Calculated properties

According to r²SCAN, rhombohedral Sb (R-3m) has a volume of 32 Å³ per atom. Measurements on it find a volume of 29.96 Å³/atom (4 K, diffraction).